Within GFN1-xTB (tight binding), Ga4P3As in Amm2 (+2.25% uniaxial strain along [100]) is found to have an elastic strain energy of 3.184 meV/atom and a uniaxial normal stress (compression negative) of 1.985 GPa.

Within DFT (PBE), NbBiSr2O6 in Amm2, #38 is found to have a ΔE_f of -2.42 eV atom⁻¹.

Within PET-MAD-S 1.6+D3(BJ) (machine-learned potential), ordered Ge0.2Si0.8C in I-4, #82 (-1% uniaxial strain parallel to [110]) is found to have a volume per atom of 10.5 Å³ per atom.

Within PET-MAD-S 1.6 (machine-learned potential), ordered AlAs0.25P0.75 in P-43m, #215 is found to have a hardness (Vickers, empirical estimate) of 6.808 GPa, a polycrystalline longitudinal sound velocity of 7.086 km/s, a polycrystalline shear wave velocity of 4.076 km/s and an elastic-constant Debye temperature T_D of 487.8 K.

A sheet of VSeTe (in the unit cell of MoSeTe) was studied in HSE06 hybrid DFT, where its calculated E_gap equals 0.45 eV.

Cd3Pb3Se2Te4 in P3m1 was studied in PET-MAD-S 1.6 (machine-learned potential), where its lowest ω_opt(Γ) (< 0 if imaginary) equals -28.05 cm-1.

SnGe2Si3N8 in Pm, #6 (+1.2% (001) biaxial strain) was studied in PBE0@PBE, where its calculated E_gap equals 4.59 eV.

In the lab, unstrained Ag2O (Pn-3m) shows a volume of 17.98 Å³/atom (diffraction). cubic silver oxide in Pn-3m, #224 (+0.8% (001) biaxial strain) was studied in DFT (PBEsol), where its volume per atom equals 17.3 Å³ per atom.

Within DFT (PBEsol), rock salt strontium telluride in Fm-3m, #225 is found to have a volume per atom of 36.1 Å³ per atom.

W3Ti2HfN6 in P3m1, #156 was studied in PET-OMat-S (machine-learned potential), where its ΔE_f equals -0.87 eV atom⁻¹.

Within PET-OMat-S+D3(BJ) (machine-learned potential), Mo3WSe8 in Imm2 (+1.2% biaxial strain in the (010) plane) is found to have an elastic strain energy of 3.698 meV/atom and a half-trace of the in-plane stress tensor (compression negative) of 2.447 GPa.

Within HSE06 hybrid DFT, SnMg2SiAs4 in I-4, #82 (-3% (110) biaxial strain) is found to have a calculated E_g^dir of 1.808 eV.

Within Stillinger-Weber (force field), a sheet of WMoSe4 (-0.75% uniaxial strain in its plane, at right angles to a shortest lattice vector) (remark: without LO-TO splitting) is found to have a top zone-centre optical mode of 392 cm-1.

Within mBJ, Ga2Al2SiO8 in Cm (+0.75% biaxial strain in the (001) plane) (remark: doubtful) is found to have a hole effective mass (harmonic mean over directions) of 4.203 mₑ.

NiPtCoFe in Pmmm, #47 (-1.6% uniaxial strain parallel to [001]) was studied in DFT (PBEsol), where its volume per atom equals 11.9 Å³ per atom.

Within DFT (PBEsol), Cu2Ba2PSb in P-6m2, #187 (-1% (0001) biaxial strain) (remark: doubtful) is found to have an elastic strain energy of 2.171 meV/atom.